DFT results

Within DFT (PBE), Ge2BiGa3S8 (C222) is found to have a theoretical density of 4.677 g/cm^3, a mean NN distance of 2.482 angstrom, an a of 7.553 angstrom, a length of lattice vector b of 10.16 angstrom, a c lattice constant of 7.586 angstrom and a Ga-site bond length averaged over the 6 nearest neighbours of 2.554 angstrom.
Within DFT (PBE), AsPt₅Zn (P4/mmm, No. 123) is found to have a theoretical density of 16.46 g/cm^3, a mean NN distance of 2.623 angstrom, an a of 3.958 angstrom, a c lattice constant of 7.185 angstrom and a Zn-site bond length averaged over the 12 nearest neighbours of 2.799 angstrom.
Within optB88-vdW, C₂SnTa (P6₃mc, No. 186) (P = 5 GPa) is found to have an average DOS within approximately ±0.2 eV of the Fermi level of 0.300 states/eV per atom.
AlAs₂B₄N₃ (Cm, No. 8) was studied in DFT (PBEsol), where its theoretical density equals 4.301 g/cm^3, its mean NN distance equals 1.714 angstrom, its a equals 11.50 angstrom, its length of lattice vector b equals 2.639 angstrom, its c lattice constant equals 8.562 angstrom and its lattice angle β of the conventional cell equals 128.9 degrees.
Within DFT (PBEsol), Si₂TiV (Cmmm, No. 65) (+3% strain applied along the [001] axis) (remark: doubtful) is found to have an E_strain of 5.532 meV atom⁻¹.
Within PET-MAD-S 1.6 (machine-learned potential), IrRuSi₄ (R3̄m, No. 166) (remark: doubtful: it relaxed to a cell whose proportions differ from the given one's by over 8%) is found to have a volume of 15.2 Å^3/atom.
Within PBE+U, BaFe₂LaO₅ (Pmma, No. 51) is found to have a max. atomic spin moment ms of 4.190 μ_B.
Within MACE-MPA-0 (machine-learned potential), SnSiO4 (C2221) (+1% biaxial strain in the (001) plane) is found to have a volume of 18.2 Å^3/atom.
Al₃AsP₂ (P3m1, No. 156) was studied in DFT-LDA, where its polycrystalline shear wave velocity equals 4.025 km s⁻¹ and its Debye temperature from elastic wave velocities equals 484.9 K.
Within DFT (PBEsol), AuBrCuI (Pmm2, No. 25) (lattice parameters set to CuAuClI values) is found to have a mean NN distance of 2.483 angstrom and a Br-site bond length averaged over the 4 nearest neighbours of 2.513 angstrom.
Within DFT (PBEsol), Cd3ZnSe4 (Pm) (remark: without LO-TO splitting) is found to have a highest phonon wavenumber at q = 0 (without LO–TO splitting) of 207 1/cm.
Within MACE-MPA-0 (machine-learned potential), AgInW2O8 (P2/c) (-0.8% biaxial strain in the (001) plane) is found to have a volume of 13.2 Å^3/atom. As measured, unstrained AgInW2O8 (P2/c) has a volume of 12.95 Å³/atom (diffraction).